r²SCAN gives ScNi₄Zn (F4̄3m) a net spin moment of 0.00 μB per atom.

HSE06, on the structure from r²SCAN gives RbGdZnO₃ (Cmcm) a high-frequency dielectric constant of 3.18.

phonons alone in r²SCAN, at 300 K gives Zr4Zn2O (C2/m) an electron λ_mfp (300 K, r2SCAN) of 1.8 nm.

r²SCANh gives SrTi₅O₁₁ (P2₁/c) an atomic volume of 11.6 A^3/atom.

r²SCAN+rVV10 gives Y₄ZnTe₃ (Cmmm) an intermediate-to-maximum principal plasma frequency ratio of 0.94, a flat-surface solar absorptance of 57 %, a visible light transmittance of a film 200 nm thick of 0.00 %, a plasmonic FOM (−Re ε/Im ε) at 555 nm of 0.00, a reflectance (555 nm) of 28 % and an absolute reflectance anisotropy between polarizations at 555 nm of 7 points.

HSE predicts that AgCrSe₂ (R3m) has a theoretical Eg^dir of 1.93 eV and a theoretical band-gap energy (incl. SOC) of 1.10 eV. As measured, it has a band gap of 0.5 eV (ordered layered phase, single crystal, optical conductivity from reflectivity). As measured, AgCrSe2 (R3m) has a smallest direct gap of 0.84 eV (film, 100 nm, optical absorption edge).

a fit to the RPA's screening (on r²SCAN's bands) predicts that Ga₅As₃S₃ (Cm) has a screening wave vector of 1.22 Å⁻¹.

HSE gives Rb₂Sb₄O₁₁ (C2/m) a theoretical Eg^dir of 3.99 eV, a density ρ of 5.15 g/cm3 and a signed distance to the hull of all other phases (positive above) of -27 meV/atom.

r²SCAN predicts that the (103) facet of NdPd₂Sn₂ (P4/nmm) has a vacuum work function of 4.14 eV.

r²SCAN+rVV10 predicts that the (111̄) facet of PtTeCl₂ (P1̄) has a surface energy per unit area of 0.28 J/m2.

r²SCAN+U predicts that Ca₂CuO₃ (Immm) has a theoretical energy band gap of 1.78 eV. Experimentally, it has a band gap of 1.7 eV (electron spectroscopy).

r²SCAN+rVV10 gives Nd4AsTe3 (C2/m) a modulus of elasticity in shear of 34 GPa and a tensile modulus of 87 GPa.

GGA-PBEsol gives chalcopyrite BeSnP₂ (temperature: 300) a phonon contribution to the thermal conductivity along c at 300 K (Peierls–Boltzmann equation, GGA-PBEsol) of 29.16 W/m·K.

r²SCAN gives GdFe₅Si₃ (P4/mmm) a density ρ of 6.96 g/cm3, a signed distance to the hull of all other phases (positive above) of 35 meV/atom, an energy of cohesion of 4.96 eV atom⁻¹ and a density of states at the Fermi level of 0.57 per eV per atom.

r²SCAN gives Ge3N4 (P31c) a theoretical Eg^dir of 2.69 eV.

HSE predicts that Ra2PrInTe5 (Cmc21) (carriers: both) (remark: without spin-orbit coupling) has a smallest HSE06 direct gap between the first and second conduction bands near the band edge of 0.47 eV, a minimum vertical separation between the two lowest conduction bands near the CBM (HSE06, up to 5 eV) of 0.47 eV, a mh* in the lightest direction (HSE06) of 0.31 mₑ, a maximum effective mass of holes over all directions with the HSE06 hybrid functional of 1.69 mₑ, a m*_DOS,h (HSE06) of 0.83 mₑ and an assured hole density-of-states effective mass (HSE06) of 0.83 mₑ.

HSE gives CuGaSnSe₄ (I4̄) an atomic volume of 25.4 A^3/atom.

HSE06+D3, of the electrons alone, at long wavelengths predicts that ordered In₀.₇₅Al₁.₂₅O₃ (Ia3̄d) has a birefringence of 0.000 and an optical refractive index of 1.865.

r²SCAN+rVV10 gives Cu₂HgSnTe₂Se₂ (C2) a density ρ of 6.63 g/cm3, a signed distance to the hull of all other phases (positive above) of 23 meV/atom, an energy of cohesion of 3.09 eV atom⁻¹ and a density of states at the Fermi level of 0.01 per eV per atom.

r²SCAN+U predicts that SrCaMn(PO₄)₂ (P1̄) has a modulus of elasticity in shear of 37 GPa and a tensile modulus of 96 GPa.

HSE06+D3 gives Na₃WN₃ (Cc) a theoretical energy band gap of 3.00 eV.

r²SCAN predicts that Heusler Cu₂ZrAl has a formation energy of -0.39 eV atom⁻¹.

the Bethe-Salpeter equation for an X-ray absorption spectrum (on r²SCAN's bands) gives ZrSnO4 (P2/c) (remark: at one of O's 2 sites) a BSE absorption cross-section at the first O K-edge peak of 2.09 Mb.

GGA-PBEsol gives the (310) surface of Mo3Ir (Pm-3n) a surface energy per unit area of 3.21 J/m2.